r2SCAN+rVV10 gives NaCl-type scandium monoarsenide a computed energy gap of 0.0 eV. Experimentally, ScAs (Fm-3m) has a band gap of 0 eV (metallic, no gap). DD-r2SCANH gives caesium bismuth bromide perovskite (biaxial ε∥ = -3%, (0001) plane) a computed energy gap of 4.3 eV. Experimentally, unstrained Cs3Bi2Br9 (P-3m1) has an optical gap of 2.66 eV (powder, diffuse reflectance). HSE06 gives antifluorite dilithium telluride a computed energy gap of 3.2 eV. HSE06 predicts that YSr2S3 (No. 164) has a computed energy gap of 0.0 eV. HISS predicts that Al2NiAgTi2 (No. 187) has a computed energy gap of 0.0 eV. r2SCANh gives Cd2RbCsAs2 (No. 164) (using the CsKCd2As2 cell parameters) a computed energy gap of 0.7 eV. HSE12s predicts that Al3GaAs2PSb (No. 8) has a computed energy gap of 1.2 eV. sX-LDA gives Na2HPS4 (No. 1) a computed energy gap of 3.0 eV.